Simulation summary

## tetragonal SrFe2SnO6 (P4/mmm, No. 123), at 8 GPa
DFT (PBEsol) results
net magnetization: 0.62 μ_B/atom

## rhombohedral CoO (R3m, No. 160)
WC results
remark: doubtful: the cell's symmetry or starting geometry may have kept it from a lower structure
net magnetization: 0.00 μ_B/atom

## cubic FePt (Pm-3m, No. 221), on the lattice of FeCo
DFT (PBEsol) results
net magnetization: 1.19 μ_B/atom
experiment: unstrained FePt (P4/mmm): saturation moment per atom 1.7 μB (magnetization)

## MnPtNi6 (P4/mmm), on the lattice of MnFeNi6
DFT (PBE) results
net magnetization: 0.76 μ_B/atom